Simulation summary

SevenNet-l3i5 (machine-learned potential) run on Sb2 Te3 [R-3c, rhombohedral], uniaxial [1-100] strain of +1% finished: E(ε) − E(0) = 0.112 meV per atom, longitudinal stress in uniaxial tension (+) or compression (−) = 0.097 GPa
r²SCAN run on Ni1 Sn4 [P3_121, trigonal], lattice parameters set to IrSn4 values finished: c33 = 104.6 GPa, c44 = 26.38 GPa, Poisson's ratio from the Hill-averaged bulk and shear moduli = 0.311, polycrystalline P-wave velocity = 3.540 km/s, isotropic aggregate VS = 1.852 km/s, Debye temperature from elastic constants = 215.8 K
PBEsol run on Be1 Na2 P2 Sn1 [P3m1, trigonal] finished: hole effective mass (harmonic mean over directions) = 0.291 mₑ, VRH shear modulus G = 20.77 GPa, E_Hill = 53.51 GPa, c11 = 122.5 GPa, c12 = 28.45 GPa
r²SCAN run on YFeGa [P4/nmm], +1% biaxial strain in the (110) plane finished: R at 589 nm = 47.70 %, index of refraction at 589 nm = 2.585, k (589 nm) = 2.630, index of refraction at 193 nm = 1.548, k (193 nm) = 1.903
PBEsol run on Cd3 S1 Te2 [Imm2, orthorhombic] finished: volume = 30.5 Å³/atom
HSE06 run on Ga1 In1 S3 [P6_1, hexagonal], +2% (0001) biaxial strain finished: a-axis lattice constant = 6.927 Å, unit-cell parameter c = 17.93 Å, crystal density = 3.755 g/cm^3, nearest-neighbor distance averaged over all atoms = 2.322 Å, min. In–1NN distance = 2.513 Å, maximum distance from In to its first-shell neighbors = 2.670 Å; vs lab value: unstrained Ga1 In1 S3 (hexagonal, P65): a = 6.6, c = 17.9 Å (single crystal, 100 K, single-crystal X-ray diffraction)
optPBE-vdW run on Co2Ag2CuRu [C2/m] finished: mean density of states in a window of roughly ±0.4 eV centred on EF = 0.943 states/eV per atom, spin polarization near the Fermi level = -40.89 %, highest spin magnetic moment among all atomic sites = 1.773 Bohr magnetons
SevenNet-0 (machine-learned potential) run on Ga1 Lu1 O3 [Cmcm, orthorhombic] (remark: without LO-TO splitting) finished: highest-frequency Γ mode without LO–TO splitting = 628 cm^-1
PBEsol run on N8 Pb3 Si3 [P-6, hexagonal] finished: B0 = 100 GPa
r2SCAN+D3(BJ) run on ordered GaTe0.25Se0.75 [Cm, monoclinic], uniaxial [010] strain of +1.6% finished: volume = 26.4 Å³/atom
LDA run on CdHgZn2Te4 [Cm], +1% biaxial strain in the (001) plane (remark: doubtful: the gap is so narrow that the bands may be crossed or inverted) finished: calculated lowest direct bandgap = 0.058 eV
HSE06 run on C1 Mn1 O3 [P2/c, monoclinic], moments aligned in the same direction finished: highest spin magnetic moment among all atomic sites = 4.612 Bohr magnetons; vs lab value: C1 Mn1 O3 (calcite, R-3c): ordered moment = 5 μB (for Mn)
HSE06 run on Se1 Zn1 [P6_3mc, hexagonal], lattice parameters set to ZnS values finished: nearest-neighbor distance averaged over all atoms = 2.349 Å, avg. NN distance at the Se site (4 neighbors) = 2.349 Å
r2SCAN+rVV10 run on MnAsS4 [C2/m], spins up-up-down finished: calculated E_gap = 0.00 eV
HSE06 run on Ca1 H2 [Fm-3m, cubic], -0.5% (001) biaxial strain finished: volume = 13.2 Å³/atom; vs lab value: unstrained Ca1 H2 (Pnma): volume = 12.25 Å³/atom (150 K, diffraction)
optPBE-vdW run on Ba1 Sn1 [P6_3/mmc, hexagonal] finished: volume = 44.1 Å³/atom; vs lab value: Ba1 Sn1 (Cmcm): volume = 38.53 Å³/atom (diffraction)
PBEsol run on Ni2 Pt1 Ru7 [P3m1, trigonal] finished: E_f = 0.08 eV per atom
AM05 run on Co1 Mn2 Pb3 [Cmmm, orthorhombic], lattice parameters set to Mn2CoSn3 values finished: total magnetic moment per atom = 0.84 μB per atom
MACE-MPA-0 (machine-learned potential) run on Cd1 Cl1 Sb1 Se2 [C2/m, monoclinic], lattice parameters set to CdSbS2Cl values finished: VRH shear modulus G = 16.05 GPa, E_Hill = 42.58 GPa, Poisson's ratio from the Hill-averaged bulk and shear moduli = 0.326, polycrystalline P-wave velocity = 3.336 km/s, isotropic aggregate VS = 1.694 km/s, Debye temperature from elastic constants = 192.3 K
r²SCAN run on LiGa2PSe2 [I-4m2] finished: E_f = -0.87 eV per atom
GW (G0W0 from PBEsol) run on brannerite-type ZnV2O6 [C2/m, monoclinic] finished: calculated E_gap = 3.86 eV; vs lab value: band gap = 2.09 eV (powder, diffuse reflectance)
HSE06 run on In2 O3 [C2/m, monoclinic], lattice parameters set to Gd2O3 values finished: calculated lowest direct bandgap = 1.379 eV; vs lab value: unstrained In2 O3 (cubic, Ia-3): band gap = 2.8 eV (direct)
PBEsol run on Pt4AuNi5 [P4/mmm] finished: mean density of states in a window of roughly ±0.2 eV centred on EF = 1.480 states/eV per atom, spin polarization near the Fermi level = -47.10 %, highest spin magnetic moment among all atomic sites = 0.700 Bohr magnetons, mL (most magnetic element) = 0.018 Bohr magnetons, VRH shear modulus G = 95.22 GPa, E_Hill = 252.0 GPa
r²SCAN run on h-ZrRuP [P-62m], -1% biaxial strain in the (11-20) plane (remark: doubtful: the average over energy may be far from the value at the Fermi level itself, and can even change the other way) finished: mean density of states in a window of roughly ±0.2 eV centred on EF = 0.601 states/eV per atom
EAM (force field) run on TaCu [Pm-3m] finished: c11 = 157.0 GPa, c12 = 160.9 GPa, c44 = 98.40 GPa
HSE06 run on As1 Ba2 Bi1 Li2 [P-6m2, hexagonal] finished: E_f = -1.05 eV per atom
HSE06+D3(BJ) run on Al2 B5 N8 Y1 [P3m1, trigonal] finished: E_f = -0.27 eV per atom
PBEsol run on TaMoSi3C5 [P3m1] finished: E_f = 0.04 eV per atom
MACE-MPA-0 (machine-learned potential) run on ordered RuGe0.4Si0.6 [P2/m, monoclinic] finished: VRH shear modulus G = 101.8 GPa, E_Hill = 273.7 GPa, Poisson's ratio from the Hill-averaged bulk and shear moduli = 0.343, polycrystalline P-wave velocity = 6.773 km/s, isotropic aggregate VS = 3.307 km/s, Debye temperature from elastic constants = 469.1 K
HSE06+D3 run on C1 O2 [Pbcn, orthorhombic] finished: average electron effective mass = 0.71 mₑ
r2SCAN+rVV10 run on SnWS2Se2 [C2/m] finished: a-axis lattice constant = 13.27 Å, cell parameter along the b axis = 3.504 Å, unit-cell parameter c = 6.645 Å, crystal density = 6.277 g/cm^3, nearest-neighbor distance averaged over all atoms = 2.501 Å, interaxial angle β in the conventional cell = 116.0 degrees
MS2 run on graphite (C) [P63/mmc] finished: R at 589 nm = 27.36 %, index of refraction at 589 nm = 2.515, k (589 nm) = 1.222, index of refraction at 193 nm = 0.789, k (193 nm) = 0.607; vs lab value: refractive index = 2.5 (graphite, at 589 nm)